{"compound": "Hf2FeIr5B2", "space_group": "P4/mbm", "method": "GGA-PBE", "highest spin moment of any atom [Bohr magnetons]": 2.940}
{"compound": "CaMnS2", "space_group": "R3m, rhombohedral", "method": "LDA", "remark": "not the ground state", "highest spin moment of any atom [Bohr magnetons]": 4.668}
{"compound": "Re2O4Cl5", "space_group": "P1, triclinic", "system": "(001) plane strained biaxially by -0.75%", "method": "r²SCAN", "highest spin moment of any atom [Bohr magnetons]": 0.782}
{"compound": "MnP-type FeAs", "space_group": "Pnma", "system": "+2.4% biaxial strain in the (010) plane", "method": "WC", "highest spin moment of any atom [Bohr magnetons]": 1.411, "measured": "unstrained FeAs (orthorhombic MnP-type, Pnma): ordered moment 0.5 μB (powder, for Fe, 12 K, neutron diffraction)"}